First-principles data

Formula; Symmetry; Case; Functional; Remark; Result; experiment
Ruddlesden-Popper MnO₄Sr₂; -; +2% uniaxial strain along [110], other dimensions held; DFT (PBEsol); doubtful; me* 0.38 m₀; -
S₂Se₂TeZn₅; #44; -; DFT (LDA); -; me* 0.11 m₀; -
CN₃Ti₄; #123; +1% uniaxial strain along [001]; DFT (PBE); -; volume 9.8 Å³/atom; -
K₁₄MnNiO₉ (potassium manganese nickel oxide); #143; -; PBE+U; -; ΔHf -1.32 eV per atom; -
ZrMoS4; P2/m; at 8 GPa; DFT (LDA); -; average DOS within approximately ±0.2 eV of the Fermi level 0.531 states/eV per atom; -
NiAs-type PtBi; P63/mmc; -; DFT (PBEsol); -; lowest zone-centre optic mode frequency (negative when imaginary) 69.75 cm⁻¹; -
Hg₇S₆Se; #44; -; DFT (LDA); -; ΔHf -0.26 eV per atom; -
Co3Au3Sn2; R-3m; -; PET-OMat-S (machine-learned potential); "doubtful: it relaxed to a cell whose proportions differ from the given one's by over 8%; without LO-TO splitting"; maximum zone-center phonon frequency (no LO-TO splitting) 204 cm⁻¹; -
ordered Zr₀.₅Ti₀.₅O₂; #51; -4.5% biaxial strain in the (001) plane; DFT (r2SCAN); -; "lowest zone-centre optic mode frequency (negative when imaginary) -134.1 cm⁻¹; mean high-frequency relative permittivity 4.941; orientationally averaged refractive index in the long-wavelength limit 2.223"; Zr0.5Ti0.5O2 (Pbcn): refractive index 2.2 (film, at 500 nm)
Bi₂RuAlO₆ (bismuth ruthenium aluminum oxide); #225; -; DFT (PBE); doubtful; net spin moment 0.07 μ_B/atom; -
Zn2Sn2P3As; C2; -; PET-MAD-S 1.6 (machine-learned potential); -; lowest zone-centre optic mode frequency (negative when imaginary) 81.82 cm⁻¹; -
Al₂As₂GaN; #44; -; DFT (LDA); -; average DOS within approximately ±0.2 eV of the Fermi level 0.030 states/eV per atom; -
WC-type MoN; #187; +2.4% biaxial strain in the (0001) plane; PET-MAD-S 1.6 (machine-learned potential); -; volume 10.4 Å³/atom; unstrained MoN (P63mc): volume 10.01 Å³/atom (diffraction)
TiWO₅ (titanium tungsten oxide); #107; at 9 GPa; DFT (PBE); -; volume 16.5 Å³/atom; -
Nb4CN3; Pm-3m; -; DFT (LDA); -; average DOS within approximately ±0.2 eV of the Fermi level 0.500 states/eV per atom; -
trigonal Te; -; +3.6% uniaxial strain along [0001], other dimensions held; rev-vdW-DF2; -; theoretical energy gap 0.00 eV; unstrained Te (hexagonal, P3121): band gap 0.33 eV
Pb₂ZrSnO₆ (lead zirconium tin oxide); #38; +2% biaxial strain in the (001) plane; DFT (PBE); doubtful; direction-averaged hole mass mh (harmonic mean) 1.671 m₀; -
AsB; #194; at 3 GPa; rev-vdW-DF2; -; "Hill shear modulus 46.85 GPa; polycrystalline Young's modulus (Hill) 118.0 GPa; C11 369.7 GPa; C12 128.7 GPa; C13 4.32 GPa; C33 53.37 GPa"; AsB (cubic, F-43m) at ambient pressure: shear modulus 128 GPa, Young's modulus 388 GPa (single crystal)
ordered InP₀.₅As₀.₅; #115; -; DFT (PBEsol); -; volume 26.7 Å³/atom; -
Pb-Ga compound PbGa₉; #5; -; DFT (r2SCAN); -; theoretical energy gap 0.00 eV; -
SnSeClI; Cm; -; PBE+D3(BJ); -; theoretical energy gap 0.00 eV; -
AlAsInP; #160; -1.5% biaxial strain in the (0001) plane; DFT (LDA); -; lowest zone-centre optic mode frequency (negative when imaginary) 66.51 cm⁻¹; -
MoS₂Se₂W; #156; -; PBE+D3(BJ); -; volume 18.5 Å³/atom; -
NiVAs₂ (nickel vanadium arsenide); #31; -; MACE-MPA-0 (machine-learned potential); -; ΔHf -0.36 eV per atom; -
CsCl-type AgLi; -; +1% uniaxial strain along [110]; r2SCAN+D4; -; volume 15.4 Å³/atom; unstrained AgLi (Pm-3m): volume 15.90 Å³/atom (diffraction)
HfO₆PbSnSr; #47; at 6 GPa; SCAN; -; me* 0.52 m₀; -
Al₃As₂P; #36; -; mBJ; -; direction-averaged hole mass mh (harmonic mean) 0.420 m₀; -
Ge; #194; -; DFT (PBE); -; volume 20.2 Å³/atom; Ge (Fd-3m): volume 22.64 Å³/atom (298 K, diffraction)
WC2; P6222; -; DFT (PBEsol); -; average DOS within approximately ±0.2 eV of the Fermi level 0.317 states/eV per atom; -
BiGaInP; #25; -; revPBE; -; theoretical energy gap 0.00 eV; -
Bi₂Se₃Te₃Y₂; #8; -4.5% biaxial strain in the (100) plane; r2SCAN+D3(BJ); doubtful; me* 0.64 m₀; -
Ag3Cu3Sn2; R3m; on the lattice of Ni3Cu3Sn2; DFT (PBEsol); -; average DOS within approximately ±0.2 eV of the Fermi level 0.197 states/eV per atom; -